First-principles data

GLLB-SC run on ordered In0.5Ga0.5P [P3m1], ε_biax = +1.5% in the (0001) plane finished: conduction-band effective mass = 0.18 m₀ [experiment: In0.5Ga0.5P (alloy, F-43m): electron mass = 0.092 m_e (film, optically detected cyclotron resonance)]
DFT (r2SCAN) run on Zn2Cd3Te4Se [Cm], external pressure of 3 GPa finished: conduction-band effective mass = 0.11 m₀
DFT (PBEsol) run on indium gallium aluminum phosphide In3GaAl3P7 [R3m], ε_biax = +2% in the (0001) plane finished: conduction-band effective mass = 0.13 m₀
revTPSS run on yttrium indium aluminum nitride Y3InAlN5 [R3m], at the lattice parameters of Sc3InAlN5 finished: conduction-band effective mass = 0.35 m₀